Computed values

| Compound | Symmetry | Case | Functional | Remark | Result | experiment |
|---|---|---|---|---|---|---|
| tetragonal MgTaNbO6 (magnesium tantalum niobium oxide) | #113 | (100) in-plane biaxial strain of -1.5% | GGA-PBEsol | - | c-axis lattice parameter 9.028 Å; crystal density 6.477 g/cm³; mean nearest-neighbour distance 1.979 Å; distance from magnesium to the closest atom in its first coordination shell 2.075 Å; longest center-to-vertex distance in the Mg coordination polyhedron 2.081 Å; out-of-plane strain normal to (100) 1.717 % | - |
| B2 IrAl | Pm-3m | -3% uniaxial strain along [111] | DFT-LDA | - | a 2.965 Å; crystal density 13.98 g/cm³; mean nearest-neighbour distance 2.502 Å; distance from iridium to the closest atom in its first coordination shell 2.502 Å; longest center-to-vertex distance in the Ir coordination polyhedron 2.589 Å; average lateral strain 0.819 % | unstrained IrAl (B2, Pm-3m): a = 2.985 Å; unstrained IrAl (Pm-3m): density = 13.709 g/cm³ (X-ray) |
| rhombohedral NbAlCSi | #160 | - | SevenNet-l3i5 (machine-learned potential) | doubtful: it relaxed to a cell whose proportions differ from the given one's by over 8% | formation energy from the elements -0.24 eV/atom | - |
| tetragonal NaLaZr2O6 (sodium lanthanum zirconium oxide) | #121 | - | GGA-PBE | - | cell volume per atom 13.8 Å³/atom | - |
| BiTeI | P63mc | - | PET-MAD-S 1.6+D3(BJ) (machine-learned potential) | - | lowest ω_opt(Γ) (< 0 if imaginary) 18.25 1/cm | - |
| cubic CsO4Cl | - | under uniaxial strain of +1% in the [110] direction, other dimensions fixed | PBE+D3(BJ) | - | computed band gap 5.37 eV | - |
| B1 carborundum | - | (001) in-plane biaxial strain of +1% | GGA-PBE | - | cell volume per atom 8.4 Å³/atom | unstrained SiC (R3m): volume = 10.36 Å³/atom (diffraction) |
| fcc cobalt metal | - | non-spin-polarized | SCAN | - | density of states N(E) averaged over approximately EF ± 0.4 eV 1.883 states/eV per atom; ΔE vs. the FM-initialized calculation 505.9 meV per Co atom | - |
| Zr2VTiSe8 (zirconium vanadium titanium selenide) | - | freestanding sheet | WC | - | WF 5.41 eV | - |
| tetragonal silver antimony diselenide | #123 | under uniaxial strain of +1.5% in the [110] direction | RPBE | - | cell volume per atom 25.0 Å³/atom | - |
| rhombohedral RuPdSi4 (ruthenium palladium silicide) | #166 | +1% equibiaxial strain in (0001), other strain components zero | GGA-PBE | - | mean nearest-neighbour distance 2.462 Å; distance from silicon to the closest atom in its first coordination shell 2.407 Å; longest center-to-vertex distance in the Si coordination polyhedron 2.720 Å | - |
| monoclinic ordered In1.5Al0.5BP3 | #8 | - | HSE06@PBE | - | computed direct band gap 1.261 eV | - |
| hexagonal TiGeC2 | #186 | - | PBE0 | - | computed band gap 2.70 eV | - |
| trigonal lanthanum yttriate | #156 | 20 GPa | GGA-PBE | - | cell volume per atom 13.4 Å³/atom | - |
| orthorhombic PdNi2TaTi2Ge3 | #38 | (001) in-plane biaxial strain of +0.75% | vdW-DF | - | total energy per atom referenced to zero strain 1.540 meV per atom; mean in-plane stress σ∥ (positive = tensile) 1.987 GPa | - |
| hexagonal Hf9V4As (hafnium vanadium arsenide) | #194 | - | GGA-PBE | - | magnetic moment per atom 0.00 μ_B/atom | - |
| monoclinic intermetallic TiWAl6 | #12 | - | GGA-PBE | - | average nearest-neighbor distance at the 12-coordinate Al site 2.799 Å | - |
| orthorhombic Hf3MoN4 (hafnium molybdenum nitride) | #65 | - | GGA-PBEsol | - | B0 295 GPa | - |
| tetragonal In2AlP3 (indium aluminum phosphide) | #119 | - | GGA-PBEsol | - | computed band gap 1.26 eV | - |
| Al2AsBi | P3m1 | on the lattice of Al2AsSb | GGA-PBE | - | computed band gap 0.00 eV | - |
| monoclinic ordered Mg0.5Zn0.5O | #8 | - | HSE06@PBE | - | computed band gap 3.47 eV | Mg0.5Zn0.5O (alloy, P63mc): band gap = 4.5 eV (film) |
| MoS3 | Pm-3m | - | GGA-PBEsol | - | N(EF) 0.703 states/eV per atom; average Fermi velocity 5.529 10⁵ m/s | - |
| tetragonal Ag2PdH2 (silver palladium hydride) | #139 | - | DFT-LDA | - | density of states N(E) averaged over approximately EF ± 0.2 eV 0.183 states/eV per atom | - |
| monoclinic ordered TiGe0.5Si1.5 | #5 | - | vdW-DF-cx | - | density of states N(E) averaged over approximately EF ± 0.2 eV 0.361 states/eV per atom | - |
| Al2PAs | R3m | -1% uniaxial strain along [1-100] | PET-OMat-S (machine-learned potential) | - | cell volume per atom 22.0 Å³/atom | - |
| trigonal PbGe7 (lead germanide) | #156 | - | SevenNet-0 (machine-learned potential) | - | cell volume per atom 26.3 Å³/atom | - |
| carbon | - | freestanding sheet, +2.4% in-plane biaxial strain | GGA-PBEsol | without LO-TO splitting | highest Γ-point phonon frequency 1444 1/cm | - |
| Ta3CN2 | Ima2 | - | PET-OMat-S (machine-learned potential) | - | configurational energy (Amm2 ordering taken as zero) -1.884 meV per atom | - |
| trigonal In3GaAl2N6 (indium gallium aluminum nitride) | #156 | - | GGA-PBEsol | doubtful: the gap is so narrow that the bands may be inverted | electron effective mass 0.09 mₑ | - |
| trigonal Zr2HfCN2 | #156 | - | MACE-MPA-0 (machine-learned potential) | - | elastic tensor component C44 177.3 GPa | - |
| rhombohedral lithium hexafluoroaurate | #148 | +1.6% equibiaxial strain in (0001), other strain components zero | DFT-LDA | - | lowest ω_opt(Γ) (< 0 if imaginary) 163.9 1/cm | - |
| orthorhombic intermetallic Co3Pd | #44 | - | GGA-PBEsol | - | magnetic moment per atom 1.37 μ_B/atom | - |